[r2SCAN] C40 CrSi₂(0001) surface (P6₂22), 8.4-Å-thick slab: surface formation energy = 2.00 J/m2
[PET-OMAD-S (machine-learned potential)] ZnBr₂ (I-42d): volume per atom = 29.5 A^3/atom [measured: ZnBr2 (I41/acd): volume 29.42 Å³/atom (diffraction)]
[r2SCAN+rVV10] Mn (P6₃/mmc), neutral vacancy (site 2 of 2), 36-atom cell, μi = μi(pure element): defect formation enthalpy ΔHf = 2.76 eV
[HSE06] orthorhombic BeSiN₂, rhenium substitutional on silicon, 1 in every 8 substituted (remark: doubtful: two programs disagree under PBEsol): energy of substitution = 6.67 eV
[r2SCAN+rVV10] Sr₃PbTe₄(110) surface (P4/mmm), 9.8-Å-thick slab: CBM depth below vacuum = 3.00 eV
[r2SCAN+D3(BJ)] Ni5AsTe2 (I4/mmm), sheet, 2 layers: cleaving energy = 0.59 J/m2
[r2SCAN+rVV10] Pt₈PdCu₂ (C2/m): E_form = -0.08 eV per atom
[MS1] Ag₂In (Pnma) (remark: doubtful: it includes the strain energy of another functional's geometry): E_form = -0.07 eV per atom
[PBEsol] LaPdGa₂Si(100) surface (Imm2), 8.4-Å-thick slab: density of electronic states g(E) within roughly 0.2 eV on either side of the Fermi level = 0.502 states/eV per atom
[r2SCAN] Ir5Rh (Amm2), Pd substituting for Rh, 1 in 6: energy of substitution = 0.49 eV
[MACE-MPA-0 (machine-learned potential)] Zr8GaCo3 (P422): VRH shear modulus G = 25.31 GPa, Young's modulus E in the Hill approximation = 70.65 GPa, highest Γ-point phonon frequency of the simulation cell = 180.8 cm-1, mixing energy relative to Zr₂Co and Zr₂Ga in the I4/mcm structure = 20.66 meV per atom, VRH Poisson's ratio = 0.396, polycrystalline longitudinal sound velocity = 4.546 km/s
[r2SCAN] B11 TiAu (P4/nmm), silver substitutional on gold, 1 in every 16 substituted: lattice parameter a = 3.319 angstrom, lattice parameter c = 6.109 angstrom, average of the 14 shortest interatomic distances from the doping site = 2.988 angstrom, atomic volume change ΔΩ/Ω0 = -0.020 %